Within r2SCAN+D3(BJ), hexagonal ZrSeTe (P6₃mc) is found to have a volume of 29 Å³ per atom. Measurements on TiO2 (P42/mnm) find a band gap of 3.03 eV (rutile, bulk). rutile TiO2 (P42/mnm) was studied in vdW-DF, where its computed Eg equals 1.8 eV. orthorhombic BeZn₂SeTe₂ (Imm2) was studied in DFT-PBEsol, where its volume equals 24 Å³ per atom. cubic Mn₂CoAl (F-43m) ((110) plane strained biaxially by +0.75%) was studied in PBEsol+DMFT, where its largest long-lived d-shell local moment in the paramagnetic state equals 3.198 μB and its largest unscreened (instantaneous) d-shell local moment equals 3.444 μB. tetragonal Y₂CoNi (P4/mmm) was studied in DFT (LDA), where its average DOS within approximately ±0.2 eV of the Fermi level equals 0.685 states/eV per atom, its avg. Fermi velocity vF equals 3.835 10⁵ m/s and its max. atomic spin moment ms equals 0.000 μB. In the lab, FeCo2Si (Fm-3m) shows a formation enthalpy of -154 kJ/mol, or -0.398 eV/atom (powder, 298 K, high-temperature direct synthesis calorimetry). FeCo2Si (P4/mmm) was studied in SevenNet-0 (machine-learned potential) (remark: doubtful: it relaxed to a cell whose proportions differ from the given one's by over 8%), where its E_form equals -0.3 eV atom⁻¹. γ-ZrH ((001) in-plane biaxial strain of +1.6%, no out-of-plane cell relaxation) was studied in DFT-r2SCAN (remark: doubtful), where its average DOS within approximately ±0.2 eV of the Fermi level equals 0.445 states/eV per atom and its avg. Fermi velocity vF equals 3.368 10⁵ m/s. Within DFT-r2SCAN, monoclinic In₃S₄ (C2/m) is found to have an E_form of -0.7 eV atom⁻¹. Within HSE06+BSE, hexagonal NaGaSbH (P6₃mc) is found to have a median energy of optical excitations of 3.144 eV. USi3 (Pm-3m) was studied in DFT-PBEsol (remark: without LO-TO splitting), where its top zone-centre optical mode equals 326 cm-1. Within LAK, cubic ZrFeCo₄ (F-43m) is found to have a net magnetic moment μ of 1.5 Bohr magnetons per atom. ZnSiO3 (Pnma) (on the lattice of ZnGeO3) was studied in DFT-PBEsol, where its computed Eg equals 2.5 eV. monoclinic SnTa₂Se₄ (C2/m) was studied in PET-OMat-S (machine-learned potential), where its B0 equals 55 GPa. Hf2NbMn3 (R-3m) was studied in DFT-r2SCAN, where its average DOS within approximately ±0.2 eV of the Fermi level equals 0.643 states/eV per atom, its spin polarization near the Fermi level equals -19.35 %, its arithmetic mean of the Voigt and Reuss shear moduli equals 70.89 GPa, its Hill-averaged Young's modulus equals 177.9 GPa, its elastic tensor component C11 equals 242.8 GPa and its elastic tensor component C12 equals 59.74 GPa. tetragonal HfFeAuSi₂ (I-4m2) was studied in DFT-r2SCAN, where its elastic tensor component C33 equals 328.6 GPa, its elastic tensor component C44 equals 60.69 GPa, its Voigt-Reuss-Hill Poisson ratio ν_VRH equals 0.317, its aggregate compressional wave velocity VP equals 5.158 km/s, its transverse sound velocity vt of the polycrystalline aggregate equals 2.670 km/s and its Debye characteristic temperature from elastic data equals 362.0 K. monoclinic Pd₈SbP₂ (C2/m) was studied in PET-OMat-S (machine-learned potential), where its E_form equals -0.5 eV atom⁻¹. Within DFT-PBEsol, cubic Pt₇In (Fm-3m) (in the Hg₇In lattice) is found to have an average DOS within approximately ±0.2 eV of the Fermi level of 2.133 states/eV per atom, an elastic tensor component C11 of -14.55 GPa, an elastic tensor component C12 of -19.34 GPa and an elastic tensor component C44 of -17.45 GPa. cubic Bi₂Ge₂O₇ (Fd-3m) (+1.2% [001] uniaxial strain) was studied in DD-r2SCANH, where its computed Eg equals 4.2 eV. rhombohedral In₂Al₅As₆Sb (R3m) (-0.75% [1-100] uniaxial strain) was studied in DFT-HSE06, where its computed minimum direct band gap equals 0.331 eV. Within DFT (LDA), monoclinic C₈H₄As₂ (P2₁/c) (remark: doubtful: it includes the strain energy of another functional's geometry) is found to have an E_form of 0.5 eV atom⁻¹. trigonal Mo₄TiSe₈Te₂ (P3m1) was studied in r2SCAN+rVV10, where its density equals 6.703 g/cm3, its average nearest-neighbour interatomic distance equals 2.571 Å, its a-axis length equals 3.407 Å, its unit-cell edge length c equals 32.49 Å and its mean bond length between the Mo site and its 6 nearest neighbours equals 2.601 Å. monoclinic PbGe₃SSe₃ (Cm) was studied in BLYP (remark: doubtful: it includes the strain energy of another functional's geometry), where its E_form equals -0.2 eV atom⁻¹. tetragonal VNbO₅ (P4/nmm) was studied in r2SCAN+D3(BJ) (remark: doubtful), where its CBM effective mass equals 1.57 m0. Ni2FeTaO6 (R3) was studied in DFT-r2SCAN, where its net magnetic moment μ equals 0.5 Bohr magnetons per atom. Within LAK, orthorhombic Sr₂Ni₄Mg₃Zn₃ (Cmmm) is found to have an average DOS within approximately ±0.4 eV of the Fermi level of 0.481 states/eV per atom. Within DFT-PBEsol, orthorhombic Ti₅In₃ (Cmmm) (remark: without LO-TO splitting) is found to have a top zone-centre optical mode of 265 cm-1. Within DFT-r2SCAN, Sc2GeO5 (C2/c) (-2% uniaxial strain along [010]) is found to have a CBM effective mass of 1.08 m0. rhombohedral V₃Al₂C₂N₃ (R3m) ((10-10) plane strained biaxially by -2%) was studied in DFT-PBEsol, where its average DOS within approximately ±0.2 eV of the Fermi level equals 0.365 states/eV per atom, its ΔE vs. the undeformed cell equals 14.51 meV/atom and its average in-plane stress (tensile positive) equals -13.84 GPa. FeIn2SnO6 (R-3) (spins ferromagnetic) was studied in DFT-HSE06, where its net magnetic moment μ equals 0.4 Bohr magnetons per atom. Within DFT-PBEsol, tetragonal LiAgCrO₄ (I-4) is found to have a computed Eg of 1.5 eV. Within PET-OMat-S (machine-learned potential), cubic Mn₄Co₈ZnIn₃ (Pm-3m) ((110) plane strained biaxially by -1%) is found to have a volume of 13 Å³ per atom. Within DFT-HSE06, Ca3Nb2O8 (R-3m) is found to have a computed minimum direct band gap of 5.827 eV.